Volume: theory against experiment

C8H4F4N2O (P-1)
- measured: 11.01 Å³/atom (296 K, diffraction)
- calculated, r²SCAN+rVV10: 9.98 Å³/atom

Sb4O4(SO4)(OH)2 (Pca21)
- measured: 14.23 Å³/atom (diffraction)
- measured: 14.16 Å³/atom (diffraction)
- calculated, DFT-r2SCAN: 14.5 Å³/atom
- calculated, r²SCAN+rVV10: 14.06 Å³/atom

scheelite-type NaIO4 (I41/a)
- measured: 14.18 Å³/atom (diffraction)
- calculated, PET-OMat-S (machine-learned potential): 14.94 Å³/atom
- calculated, PBE0: 14.39 Å³/atom
- calculated, DFT (LDA): 12.82 Å³/atom
- calculated, DFT-PBE: 15.01 Å³/atom
- calculated, DFT-PBEsol: 13.93 Å³/atom

Na4Fe2O5 (P21/c)
- measured: 13.62 Å³/atom (diffraction)
- calculated, r²SCAN+U: 13.37 Å³/atom

Na3POS3 (Cmc21)
- measured: 20.36 Å³/atom (diffraction)
- calculated, DFT-r2SCAN: 20.25 Å³/atom
- calculated, DFT-PBE: 21.05 Å³/atom
- calculated, r²SCAN+rVV10: 19.84 Å³/atom

Ce2SiO4Se (Pbcm)
- measured: 15.59 Å³/atom (153 K, diffraction)
- calculated, r²SCAN+U: 15.87 Å³/atom

NaSr3RuO6 (R-3c)
- measured: 13.94 Å³/atom (diffraction)
- calculated, DFT-r2SCAN: 14.01 Å³/atom

KVO(SO4)2 (P212121)
- measured: 13.48 Å³/atom (diffraction)
- calculated, DFT-r2SCAN: 13.72 Å³/atom